Calculated properties

(0 1 0) ordered Sn0.5Si0.5O2 surface (Cmmm), 13.0 Å film
functional: MACE-MPA-0 (machine-learned potential)
surface energy: 1.08 J/m2

(0001) corundum vanadium sesquioxide surface, 7.1 Å film
functional: PBEsol
remark: doubtful
mean distance to the nearest neighbour: 1.851 Å
distance between the film's outermost nuclei: 5.774 Å
shortest distance between two atoms: 1.741 Å

Al3BP4 (P-43m)
functional: PBEsol
density: 2.491 g/cm³
mean distance to the nearest neighbour: 2.160 Å
lattice constant a: 5.238 Å
mean distance from Al to its 4 nearest neighbours: 2.352 Å
mean distance from B to its 4 nearest neighbours: 2.045 Å

Na3Li3Sb2 (P3m1)
functional: BLYP
theoretical smallest direct gap: 1.104 eV

ZnSiN2 (P3m1)
functional: PBEsol
volume: 10.4 Å³/atom

(0 0 1) α-cristobalite germanium dioxide surface, 5.4 Å film
functional: PBE+D3
theoretical smallest direct gap: 2.104 eV
experiment: bulk GeO2 (rutile, P42/mnm): band gap = 4.68 eV (10 K, optical absorption)

ScSi2NbTe8 (Cm)
functional: HSE06
theoretical gap between filled and empty levels: 0.034 eV

(11-20) AuNiPdSn surface (P3m1), 6.0 Å film
functional: WC
remark: doubtful: it includes the strain energy of another functional's geometry
surface energy: 1.14 J/m2

θ-Al2Cu (I4/mcm), Li substituting for Cu, 1 in 8
functional: AM05
remark: doubtful: it includes the strain energy of another functional's geometry
substitution energy: 0.72 eV

cadmium telluride (CdTe) (I-4m2), In_{Cd}, under +0.75% of biaxial strain in the (001) plane, 1 in 16
functional: MACE-MPA-0+D3(BJ) (machine-learned potential)
remark: doubtful
substitution energy: 0.63 eV

rock-salt TaC (Fm-3m), (110) surface, 15.7 Å film
functional: LDA
remark: doubtful: it includes the strain energy of another functional's geometry
surface energy: 3.90 J/m2
experiment: TaC (phase not stated): mean surface energy = 1.29 J/m² (1373 K)

(1 0 0) RbMnTe2 surface (I-4m2), 6.5 Å film
functional: PBEsol
theoretical band gap: 0.00 eV

tantalum phosphide (TaP) (P-6m2), Te_{P}, under -1.2% of biaxial strain in the (0001) plane, 12.5% Te
functional: PW91
density of states within about 0.4 eV of the Fermi level: 0.225 states/eV per atom

(10-10) wurtzite cadmium selenide surface, 7.4 Å film
functional: PBEsol
electron affinity: 4.38 eV
experiment: CdSe (wurtzite, P63mc): electron affinity = 4.95 eV (300 K)

FeNiB2 (Pmn21)
functional: BLYP
remark: doubtful
density of states within about 0.2 eV of the Fermi level: 0.260 states/eV per atom

(0 0 1) ordered Ge0.5Si0.5O2 surface (P-42_1m), 5.6 Å film
functional: PBEsol
theoretical smallest direct gap: 3.088 eV